{"compound": "TaNbAsP (010)", "space_group": "Imm2, No. 44", "system": "10.2 Å thick film", "method": "GGA-PBEsol", "DOS within ~0.2 eV of E_F [states/eV per atom]": 0.542}
{"compound": "Fe3Ni2", "space_group": "C2/m", "system": "(100) surface, 11.3 Å film", "method": "GGA-PBEsol", "remark": "doubtful", "spin polarization near the Fermi level [%]": -42.29}
{"compound": "SnGeBi₄Se₈", "space_group": "Cm, No. 8", "method": "r2SCAN+D3(BJ)", "a [angstrom]": 26.98, "lattice constant b [angstrom]": 4.107, "c lattice constant [angstrom]": 7.111, "mass per unit volume [g/cm3]": 7.019, "⟨d_NN⟩ [angstrom]": 2.819, "angle between the a and c axes of the conventional cell [deg]": 95.01}
{"compound": "RbKAl2F8", "space_group": "Cmmm", "system": "neutral F vacancy (site 3 of 3), 24-atom cell", "method": "GGA-PBEsol", "total magnetic moment per cell [μ_B]": 1, "largest local spin magnetic moment μ_spin [μ_B]": 0.150}
{"compound": "Sb₂Se₃ (antimony triselenide)", "space_group": "Pnma, No. 62", "system": "nanosheet, layer number N = 1", "method": "PET-OMat-S+D3(BJ) (machine-learned potential)", "cleaving energy [J/m2]": 0.5}
{"compound": "Ge₅Si₂", "space_group": "P-1, No. 2", "method": "GFN1-xTB (tight binding)", "computed max. energy gap near E_F [eV]": 0.302, "computed energy separation between the highest filled and lowest empty states [eV]": 0.302}
{"compound": "GaAlO₃", "space_group": "P-1, No. 2", "method": "PBE0@PBE", "computed max. energy gap near E_F [eV]": 5.812, "computed energy separation between the highest filled and lowest empty states [eV]": 5.812, "measured": "GaAlO3 (alloy, R-3c): band gap 6.45 eV (film, XPS energy-loss onset)"}
{"compound": "ordered WS₀.₅Se₁.₅", "space_group": "C2/m, No. 12", "system": "nanosheet, 2-layer slab", "method": "GLLB-SC", "remark": "doubtful", "conduction-band effective mass [m_0]": 0.50}
{"compound": "Cd3ZnSe4", "space_group": "P-43m", "system": "In substituting for Zn, 1 in 4", "method": "GGA-PBE", "remark": "doubtful: it includes the strain energy of another functional's geometry", "ΔE_sub [eV]": 0.8}
{"compound": "B₂NP", "space_group": "R3m, No. 160", "method": "PET-OMAD-S (machine-learned potential)", "volume per atom [Å³ per atom]": 9}
{"compound": "MgZn3S2Se2", "space_group": "P3m1", "system": "neutral Se vacancy (next to 3 Mg and 1 Zn), 32-atom cell, from the pure elements", "method": "PET-OMat-S (machine-learned potential)", "E_form [eV]": 3.5}
{"compound": "ordered Cs₂Sb₁.₅P₁.₅", "space_group": "Cm, No. 8", "method": "DFT-LDA", "conduction-band effective mass [m_0]": 0.65}